Simulation summary

According to vdW-DF-cx, a sheet of BN (P-6m2) (2 layers) (remark: doubtful) has an electron affinity of 1.70 eV. In the lab, BN (cubic, F-43m) shows an electron affinity of -0.3 eV.

According to PET-OMAD-S (machine-learned potential), alpha-Sn (Fd$\bar{3}$m) has a volume of 34.8 Å³/atom. Experiment gives Sn (Fd-3m) a volume of 34.19 Å³/atom (diffraction).

At the PET-OMat-S (machine-learned potential) level, an isolated sheet of TiW$_2$Se$_3$Te$_3$ shows a mean in-plane Young's modulus of the sheet of 60.54 N/m.

According to rigid-ion Morse (force field), the (11$\bar{2}$0) ilmenite-type MgSnO$_3$ surface (R$\bar{3}$) (10.6 Å slab) has a surface energy of 1.93 J/m2.

At the AM05 level, SnPb$_3$Se$_4$ (Pm$\bar{3}$m) shows a volume of 28.2 Å³/atom.

According to TPSS, low-cristobalite AlPO$_4$ (C222$_1$) (remark: doubtful: it includes the strain energy of another functional's geometry) has a formation energy of -2.69 eV/atom. When AlPO4 (hexagonal, P3121) is measured, the formation enthalpy is -1734 kJ/mol (298.15 K).

At the LDA (VWN) level, the (010) Nb$_3$CN$_2$ surface (Immm) (8.8 Å slab) shows a density of states within about 0.2 eV of the Fermi level of 0.475 states/eV per atom.

According to HSE06@PBE, the (11-20) surface of AlGaO3 (R3c) (9.7 Å film) has an ionization potential of 8.36 eV.

According to HSE06@PBE, the (010) surface of GaAl2Sb3 (Imm2) (19.6 Å film) has an ionization potential of 4.99 eV.

At the r²SCAN level, neutral antisite aluminum on the arsenic sublattice (site 6 of 6) in In$_2$Ga$_3$AlAs$_6$ (P1) (24 atoms per supercell, pure elements as reference) shows a formation energy of 3.22 eV.

At the GGA-PBEsol level, the (11$\bar{2}$0) ZnGeN$_2$ surface (R3m) (6.4 Å slab) shows a mean distance to the nearest neighbour of 1.839 Å, a distance between the film's outermost nuclei of 5.315 Å and a shortest distance between two atoms of 1.748 Å.

According to GGA-PBE, the (100) surface of ZrO2 (Pca21) (10.6 Å film) (remark: doubtful: the cells may differ in a second way, such as a distortion that only some of them made, so their differences needn't come from the stated change) has an electron affinity of 3.33 eV. When ZrO2 (phase not stated) is measured, the electron affinity is 2.4 eV.

According to PET-MAD-S 1.6 (machine-learned potential), Se substituting for As in Y2AsBr3 (P4/mmm) (1 in 4) has a substitution energy of -1.61 eV.

At the revTPSS level, a sheet of SnSSe (P3m1) (2 layers) shows a theoretical smallest direct gap of 1.259 eV.

According to PBE0@PBE, the (11$\bar{2}$0) CaPbTe$_2$ surface (R$\bar{3}$m) (4.5 Å slab) has an electron affinity of 2.28 eV.

At the MACE-MPA-0 (machine-learned potential) level, Ge substituting for Bi in rhombohedral BiAlO3 (R3c) (1 in 8) shows a substitution energy of 0.51 eV.

At the GGA-PBE level, a neutral antimony vacancy in CoSb$_3$ skutterudite (Sb-rich limit, 32-atom supercell) shows a formation energy of 2.80 eV.

According to rev-vdW-DF2, WMoTe$_4$ (Pmmn) (remark: doubtful) has a hole mass (harmonic mean over directions) of 1.487 m_e.

At the r²SCAN level, a gallium-for-tin substitution in beta-SnTe (substituted fraction x = 1/16) shows a theoretical gap between filled and empty levels of 0.000 eV.

At the GGA-PBEsol level, the (001) InGaBi$_2$ surface (P$\bar{4}$m2) (4.8 Å slab) shows a surface energy of 0.32 J/m2.

According to rigid-ion Morse (force field), Si2GeO6 (C2) has a volume of 13.7 Å³/atom.

At the GGA-PBEsol level, HfZr$_3$O$_8$ (C222) shows a volume of 14.1 Å³/atom.

According to LDA, a neutral boron vacancy (next to 1 As and 3 Sb) in B$_2$SbAs (R3m) (32 atoms per supercell, pure elements as reference) (remark: doubtful: it includes the strain energy of another functional's geometry) has a formation energy of 0.81 eV.

At the r²SCAN level, a lead-for-indium substitution (next to 6 Te) in In$_4$Te$_3$ (R$\bar{3}$m) (substituted fraction x = 1/16) shows a lattice constant a of 4.387 Å, a lattice constant c of 39.16 Å, a mean distance from the doped site to its 6 nearest neighbours of 3.223 Å and a change in volume per atom of 1.285 %.